Computed values

Formula; Symmetry; System; Method; Remark; Result; experiment
ZrHfO4; P4/mmm; -; PBEsol; -; frequency of the lowest Γ-point optical mode (negative values denote imaginary frequencies) -212.8 cm^-1; -
WRuIrPt; Pmm2; -; PW91; doubtful: it includes the strain energy of another functional's geometry; heat of formation -0.18 eV per atom; -
Cu2H6Li; P321; keeping the LiAg2H6 lattice; RPBE+D3; -; electronic density of states near the Fermi level (within about 0.2 eV) 0.119 states/eV per atom; -
BaCuO3Sr; C2/m; C2/m atomic arrangement with 56% mixed pairs; rSCAN; -; calculated band-gap energy 0.00 eV; -
CoO3Zn; R-3; +1% uniaxial deformation along [0001], cell otherwise fixed; PBEsol; -; calculated band-gap energy 0.00 eV; -
O6Pb2TiZr; P4/mmm; -; r2SCANh; -; calculated min. direct gap 3.395 eV; -
STaTe; F-43m; keeping the ReSTe lattice; PBEsol; -; "second-order elastic constant C11 38.24 GPa; second-order elastic constant C12 111.6 GPa; second-order elastic constant C44 -20.81 GPa"; -
La3ReO8; Cmcm; -0.5% uniaxial strain along [100]; PBEsol; -; "total energy per atom referenced to zero strain 0.165 meV per atom; uniaxial stress (tension positive) -0.687 GPa"; -
MoNbS4; -; atomically thin sheet; GFN1-xTB (tight binding); -; electronic density of states near the Fermi level (within about 0.2 eV) 0.849 states/eV per atom; -
zinc-blende NNb; -; -; PBEsol; doubtful: it includes the strain energy of another functional's geometry; E − E(WC-type) 496.1 meV per atom; -
AlB2-type B2Zr; -; -; PBE; -; volume per atom 10.3 Å³/atom; volume 10.18 Å³/atom (diffraction)
InSb-IV; Cmcm; uniaxially strained by +0.8% along [001]; PBEsol; -; volume per atom 27.2 Å³/atom; unstrained InSb (F-43m): volume 33.98 Å³/atom (diffraction)
Mn2SeTe; Cm; -; PBEsol; doubtful; heat of formation -0.13 eV per atom; -
Al3B5N8; Amm2; at a pressure of 2 GPa; r2SCAN+D3(BJ); -; volume per atom 10.3 Å³/atom; -
CNZr2; Fmmm; -; SevenNet-l3i5 (machine-learned potential); -; volume per atom 12.8 Å³/atom; -
Fe3ZnN; Pm-3m; -; r2SCAN; doubtful: it includes the strain energy of another functional's geometry; heat of formation -0.07 eV per atom; -